HfCr4C5 [R-3m] was studied in DFT (PBE), where its magnetic moment equals 0.62 μB per atom.
Within DFT (PBE), Hf3V2Ga6 [Pmmn] is found to have a magnetic moment of 0.00 μB per atom.
Within PBE+U, cubic SrRuO3 [Pm-3m] (remark: not the ground state) is found to have a magnetic moment of 0.42 μB per atom. As measured, SrRuO3 (orthorhombic perovskite, Pnma) has a saturation moment per atom of 0.32 μB (single crystal, magnetization).
L12-ordered Fe3Au was studied in DFT (r2SCAN), where its magnetic moment equals 2.22 μB per atom.
Within DFT (PBEsol), ordered MnSe0.5Te0.5 [R3m] (remark: not the ground state) is found to have a magnetic moment of 2.45 μB per atom.
Within rev-vdW-DF2, NbReS4 [P-6m2] is found to have a magnetic moment of 0.00 μB per atom.
W3MoCrN5 [P3m1] (uniaxial [0001] strain of -1%) was studied in DFT (PBEsol) (remark: doubtful), where its magnetic moment equals 0.08 μB per atom.
SrMnSn2 [I4/mmm] was studied in DFT-LDA (remark: not the ground state), where its magnetic moment equals 0.61 μB per atom.
K4V2O5 [C2/c] was studied in PBE+U, where its magnetic moment equals 0.00 μB per atom.
Within mBJ, NaY2FeO6 [R-3] (uniaxial [0001] strain of +1.5%) is found to have a magnetic moment of 0.30 μB per atom.
LiLu4FeO8 [Cmmm] was studied in PBE+U, where its magnetic moment equals 0.00 μB per atom.
Within DFT (PBE), FePtPdNi [Pmmm] (uniaxial [001] strain of -1%) is found to have a magnetic moment of 1.18 μB per atom.
Within optB88-vdW, RuCoGeAl [P4mm] is found to have a magnetic moment of 0.08 μB per atom.
VHI [P63/mmc] (pressurized to 8 GPa) was studied in DFT (PBE), where its magnetic moment equals 1.00 μB per atom.
Ca2NiSn2O7 [P-421m] was studied in DFT (r2SCAN), where its magnetic moment equals 0.00 μB per atom.
HfVSe4 [Cmmm] (uniaxial [100] strain of +3%) was studied in DFT-LDA, where its magnetic moment equals 0.14 μB per atom.
MnCoPt3Ni3 [P-4m2] was studied in DFT (r2SCAN), where its magnetic moment equals 1.17 μB per atom.
Within DFT-LDA, HfVNbS6 [P3m1] (on the lattice of HfZrNbS6) is found to have a magnetic moment of 0.12 μB per atom.
TiReS4 [P-6m2] was studied in DFT (r2SCAN), where its magnetic moment equals 0.12 μB per atom.
CaCu5-type LaNi5 [P6/mmm] was studied in PW91, where its magnetic moment equals 0.24 μB per atom.
Within DFT (r2SCAN), Ta4OsFe2Ir [R-3m] is found to have a magnetic moment of 0.51 μB per atom.
Within DFT (PBE), CsCl-type FeAl (+2.4% (001) biaxial strain, out-of-plane dimension fixed) is found to have a magnetic moment of 0.36 μB per atom.
TiNb3Co8 [P-4m2] was studied in DFT-LDA, where its magnetic moment equals 0.04 μB per atom.
Nb2Co2CuAg [Pmma] was studied in r2SCAN+rVV10, where its magnetic moment equals 0.67 μB per atom.